Computed values

We ran r²SCAN+rVV10 on Co2 Pt1 S3 [I4/mmm, no. 139] and found that its maximum local moment m_max is 1.39 μ_B, its volume magnetization μ_0M is 0.00 T, its magnitude of the spin polarization at the Fermi level is 0.00 % and its energetic preference for ferromagnetism over the lowest-lying alternative ordering is -58 meV per magnetic atom.
When Ni3 O11 Sr6 [Immm, no. 71] is calculated with DFT-r2SCAN, the maximum local moment m_max is 0.60 μ_B, the volume magnetization μ_0M is 0.00 T and the energetic preference for ferromagnetism over the lowest-lying alternative ordering is -85.7 meV per magnetic atom.
We ran DFT-r2SCAN on Bi3TcO7 [P21] and found that its maximum local moment m_max is 1.15 μ_B, its volume magnetization μ_0M is 0.15 T and its magnitude of the spin polarization at the Fermi level is 100 %.
When Co2 Ti1 Zn1 [I4/mmm, no. 139] is calculated with DFT-r2SCAN, the maximum local moment m_max is 1.15 μ_B, the volume magnetization μ_0M is 0.00 T, the magnitude of the spin polarization at the Fermi level is 0.00 % and the energetic preference for ferromagnetism over the lowest-lying alternative ordering is -40 meV per magnetic atom.
We ran r²SCAN+rVV10 on Co1 Ir1 Pt2 Te6 [Pmn21, no. 31] and found that its maximum local moment m_max is 1.31 μ_B, its volume magnetization μ_0M is 0.01 T, its magnitude of the spin polarization at the Fermi level is 15 % and its energetic preference for ferromagnetism over the lowest-lying alternative ordering is -27 meV per magnetic atom.
We ran r²SCAN+U on Ni2MnGeO6 [P1] (remark: the magnetic order is undecided) and found that its maximum local moment m_max is 3.36 μ_B, its volume magnetization μ_0M is 0.79 T and its energetic preference for ferromagnetism over the lowest-lying alternative ordering is 0.2 meV per magnetic atom.
When Cu1 Sn1 Ti2 [I4/mmm, no. 139] is calculated with DFT-r2SCAN, the maximum local moment m_max is 0.99 μ_B, the volume magnetization μ_0M is 0.00 T, the magnitude of the spin polarization at the Fermi level is 0.00 % and the energetic preference for ferromagnetism over the lowest-lying alternative ordering is -51 meV per magnetic atom.
When Fe4 Ir1 [I4/mmm, no. 139] is calculated with DFT-r2SCAN, the maximum local moment m_max is 3.10 μ_B, the volume magnetization μ_0M is 2.27 T, the magnitude of the spin polarization at the Fermi level is 31 % and the energetic preference for ferromagnetism over the lowest-lying alternative ordering is 42 meV per magnetic atom.
When Cr1 Mg6 O7 [C2/m, no. 12] is calculated with DFT-r2SCAN, the maximum local moment m_max is 2.98 μ_B, the volume magnetization μ_0M is 0.00 T and the energetic preference for ferromagnetism over the lowest-lying alternative ordering is -236 meV per magnetic atom.
We ran r²SCAN+U on Ge3 Mo1 O6 [C2221, no. 20] (remark: the magnetic order is undecided) and found that its maximum local moment m_max is 1.10 μ_B, its volume magnetization μ_0M is 0.16 T and its energetic preference for ferromagnetism over the lowest-lying alternative ordering is 0.0 meV per magnetic atom.
We ran r²SCAN+rVV10 on O1 Se2 Ti2 [P-1, no. 2] and found that its maximum local moment m_max is 1.00 μ_B, its volume magnetization μ_0M is 0.03 T, its magnitude of the spin polarization at the Fermi level is 26 % and its energetic preference for ferromagnetism over the lowest-lying alternative ordering is -8 meV per magnetic atom.
When HoCrCoSi2 [P4/nmm] is calculated with DFT-r2SCAN (remark: 4f moments left out), the maximum local moment m_max is 2.77 μ_B, the volume magnetization μ_0M is 0.00 T, the magnitude of the spin polarization at the Fermi level is 0.00 % and the energetic preference for ferromagnetism over the lowest-lying alternative ordering is -337 meV per magnetic atom.
Experimentally, YMnO3 (P63cm) has an ordered moment of 2.9 μB (hexagonal, for Mn, 30 K, neutron powder diffraction). Experimentally, YMnO3 (hexagonal, P63cm) has a saturation moment per atom of 0.04 μB (in a saturating field, average per Mn over oxygen-deficient strained film on Al2O3 with coexisting ferromagnetic and antiferromagnetic regions, SQUID magnetometry). When hexagonal YMnO3 [P63cm, no. 185] is calculated with r²SCAN+U (remark: the magnetic order is undecided), the maximum local moment m_max is 3.27 μ_B, the volume magnetization μ_0M is 0.25 T and the energetic preference for ferromagnetism over the lowest-lying alternative ordering is -15 meV per magnetic atom.
We ran DFT-PBEsol on Al1 C5 Cr2 Ti4 [P63/mmc, no. 194] (remark: the magnetic order is undecided) and found that its maximum local moment m_max is 0.64 μ_B, its volume magnetization μ_0M is 0.00 T, its magnitude of the spin polarization at the Fermi level is 0.00 % and its energetic preference for ferromagnetism over the lowest-lying alternative ordering is -3 meV per magnetic atom.
We ran r²SCAN+rVV10 on K3 Ni2 O6 Sb1 [C2/m, no. 12] and found that its maximum local moment m_max is 1.65 μ_B, its volume magnetization μ_0M is 0.00 T and its energetic preference for ferromagnetism over the lowest-lying alternative ordering is -2 meV per magnetic atom.
When BeMnAl2O6 [Pnma] is calculated with DFT-HSE06, the maximum local moment m_max is 2.54 μ_B, the volume magnetization μ_0M is 0.00 T and the energetic preference for ferromagnetism over the lowest-lying alternative ordering is -2 meV per magnetic atom.